Simulation summary

Task: estimate the MACE-MPA-0 (machine-learned potential) result for CsYIn2I6 (R3).
Answer: formation energy per atom -1.23 eV/atom

Task: estimate the TM result for tetragonal NaBaAgVSe₄ (I-4, No. 82).
Answer: magnetic moment 0.12 μB per atom

Q: What does r²SCAN give for rhombohedral VMnF₆ (R-3, No. 148) (remark: not the ground state; doubtful: the run may have ended in a false, metastable or unconverged electronic or spin state)?
A: The min. optical phonon freq. at Γ (imag. as negative) is -876.5 1/cm.

Task: estimate the HSE06 result for orthorhombic AgCNS (Pnnm, No. 58) (+1.5% biaxial strain parallel to (001)) (remark: without LO-TO splitting).
Answer: top zone-centre optical mode 2257 1/cm
Measurements on unstrained AgCNS (C2/c) find a highest zone-centre phonon of 2150 cm⁻¹ (powder, Raman).

Task: estimate the PBEsol result for tetragonal BeZn₃S₄ (I-42m, No. 121).
Answer: V/N 17.8 A^3/atom

Q: What does PET-OMat-S (machine-learned potential) give for tetragonal RbSrAs (P4/nmm, No. 129)?
A: The bulk modulus K is 17 GPa.

Q: What does PBEsol give for BaTiNiAs2 (I-4m2)?
A: The min. optical phonon freq. at Γ (imag. as negative) is 82.69 1/cm.

Task: estimate the r2SCAN+rVV10 result for MgCd5ZnTe7 (R3m).
Answer: electron band mass 0.12 m₀